Calculated properties

DFT (r2SCAN) gives tetragonal Ti3FePdNi3 (space group P4mm, tetragonal) a magnetic moment per atom of 0.76 μ_B/atom.
DFT (PBEsol) gives cubic CrTl (space group Fd-3m, cubic) a D(E) averaged from about 0.2 eV below to about 0.2 eV above E_F of 0.584 states/eV per atom, a mean Fermi velocity ⟨v_F⟩ of 6.222 10⁵ m/s and a max. atomic spin moment m_s of 3.839 μ_B.
DFT (PBEsol) gives trigonal Co2Pt (space group P-3m1, trigonal) ((0001) biaxial strain, ε = +2%) a half-trace of the in-plane stress tensor (compression negative) of 9.118 GPa.
DFT (PBEsol) predicts that NbMoF6 (space group Fm-3m) has a magnetic moment per atom of 0.12 μ_B/atom.
DFT (r2SCAN) predicts that rhombohedral FeNiMn2O6 (space group R3, rhombohedral) (at the lattice parameters of FeNiTi2O6) has a R(589 nm) of 32.66 %, a 589 nm refractive index of 3.365, an extinction coefficient at 589 nm of 0.968, a 193 nm refractive index of 1.527 and an extinction coefficient at 193 nm of 1.508.
TASK predicts that cubic NaAg2AlF6 (space group Fm-3m, cubic) (remark: doubtful) has a directionally averaged hole effective mass (harmonic mean) of 3.797 m₀.
PET-MAD-S 1.6 (machine-learned potential) gives orthorhombic MgRuIn (space group Amm2, orthorhombic) a K_0 of 107 GPa.
GLLB-SC predicts that orthorhombic AlAsO4 (aluminum arsenate) (space group C222_1, orthorhombic) ((001) biaxial strain, ε = -2%) has an electron band mass of 0.62 m₀.
DFT (r2SCAN) predicts that tetragonal WO3 (tungsten trioxide) (space group P-42_1m, tetragonal) (remark: doubtful) has a directionally averaged hole effective mass (harmonic mean) of 1.662 m₀.
Experimentally, Ru (P63/mmc) has a volume of 13.57 Å³/atom (diffraction). BEEF-vdW predicts that hcp Ru (space group P63/mmc) has a volume of 13.9 Å³ per atom.
HISS gives rhombohedral Sc4PdPt2Ga (space group R-3m, rhombohedral) a D(E) averaged from about 0.2 eV below to about 0.2 eV above E_F of 0.455 states/eV per atom.
DFT (PBEsol) predicts that CrWNi10 (space group Cm) has a density ρ of 10.49 g/cm³, an average nearest-neighbor distance of 2.447 Å, a lattice parameter along the a axis of 4.983 Å, a lattice constant b of 8.091 Å, a length of lattice vector c of 6.577 Å and an interaxial angle β in the conventional cell of 100.9 °.
WC gives orthorhombic CrPd2 (space group Fmmm, orthorhombic) a calculated band gap E_g of 0.00 eV.
mBEEF predicts that rhombohedral KAlSnPbO6 (space group R3, rhombohedral) has a volume of 12.8 Å³ per atom.
PET-OMAD-S (machine-learned potential) predicts that trigonal ordered Mg0.5Cd0.25Zn0.25S (space group P3m1, trigonal) (ordered, space group P3m1, 30% unlike pairs) has a volume of 22.2 Å³ per atom.
PET-OMat-S (machine-learned potential) gives rhombohedral MgPb3Se2Te2 (space group R3m, rhombohedral) a Voigt–Reuss–Hill shear modulus of 19.43 GPa, a Young's modulus (Voigt–Reuss–Hill average) of 50.18 GPa, a second-order elastic constant C11 of 63.67 GPa, a second-order elastic constant C12 of 28.68 GPa, a second-order elastic constant C13 of 29.62 GPa and a second-order elastic constant C33 of 58.24 GPa.
PET-OMat-S (machine-learned potential) predicts that orthorhombic ScAuSnS3 (space group Cmcm, orthorhombic) has a lowest q = 0 optical phonon frequency ν_opt (minus sign if imaginary) of 22.43 1/cm.
DFT (PBEsol) gives tetragonal Nd2CuO4 (neodymium cuprate) (space group I4/mmm, tetragonal) a magnetic moment per atom of 0.80 μ_B/atom.
HISS gives orthorhombic TiVMo2N2 (space group Amm2, orthorhombic) a calculated band gap E_g of 0.00 eV.
DFT (r2SCAN) gives tetragonal Hf5Ru4Co (space group P4/mmm, tetragonal) a D(E) averaged from about 0.2 eV below to about 0.2 eV above E_F of 0.367 states/eV per atom.
PBEsol+SOC gives tetragonal Fe3N2 (space group I4/mmm, tetragonal) (ferromagnetic) a D(E) averaged from about 0.4 eV below to about 0.4 eV above E_F of 0.946 states/eV per atom, a max. atomic spin moment m_s of 2.423 μ_B and a largest single-atom μ_orb (magnitude) of 0.070 μ_B.
hybrid DFT (HSE06) predicts that a sheet of Bi2O2ClBr (+2% biaxial strain in its plane) has an electron affinity χ of 4.86 eV.
DFT (PBEsol) gives tetragonal ordered Ta0.5Nb0.5Sn2 (space group I422, tetragonal) a D(E) averaged from about 0.2 eV below to about 0.2 eV above E_F of 0.590 states/eV per atom, a Voigt–Reuss–Hill shear modulus of 59.41 GPa, a Young's modulus (Voigt–Reuss–Hill average) of 151.1 GPa, a second-order elastic constant C11 of 184.2 GPa, a second-order elastic constant C12 of 67.82 GPa and a second-order elastic constant C13 of 73.90 GPa.
PBEsol+DMFT predicts that monoclinic VPtSe3Te (space group Pm, monoclinic) has a largest local d moment surviving at long times in the paramagnet of 1.226 μ_B and a largest instantaneous d-electron local moment of 2.030 μ_B.
PET-OMat-S (machine-learned potential) predicts that trigonal Mn5Pd (space group P-3m1, trigonal) has a K_0 of 124 GPa.
hybrid DFT (HSE06) gives rhombohedral In2Al5As4Sb3 (space group R3m, rhombohedral) (+1.5% strain along [0001], no Poisson relaxation) a calculated direct band gap of 0.229 eV.
hybrid DFT (HSE06) gives Al6TeO12 (space group R-3) a density ρ of 4.668 g/cm³, an average nearest-neighbor distance of 1.863 Å, a lattice parameter along the a axis of 8.599 Å, a length of lattice vector c of 8.022 Å and an average nearest-neighbor distance at the 6-coordinate Al site of 1.933 Å.
DFT (r2SCAN) predicts that CaRhS3 (space group Cmcm) has a volume of 18.3 Å³ per atom.
DFT (r2SCAN) gives cubic Fr2NiF6 (space group Fm-3m, cubic) ((001) biaxial strain, ε = +1.5%) a calculated band gap E_g of 2.29 eV.
MS0 gives hexagonal Hf2N2Se (space group P6_3/mmc, hexagonal) ((0001) biaxial strain, ε = +0.8%) a volume of 14.9 Å³ per atom.
hybrid DFT (HSE06) predicts that orthorhombic RbNa2P (space group Pmmn, orthorhombic) (at the lattice parameters of CsNa2P) has an average nearest-neighbor distance of 3.146 Å and an average nearest-neighbor distance at the 16-coordinate Rb site of 4.043 Å.
vdW-DF-cx gives orthorhombic La4Ir3Zn (space group Pmm2, orthorhombic) (uniaxially strained by +3% along [100]) a D(E) averaged from about 0.2 eV below to about 0.2 eV above E_F of 0.666 states/eV per atom.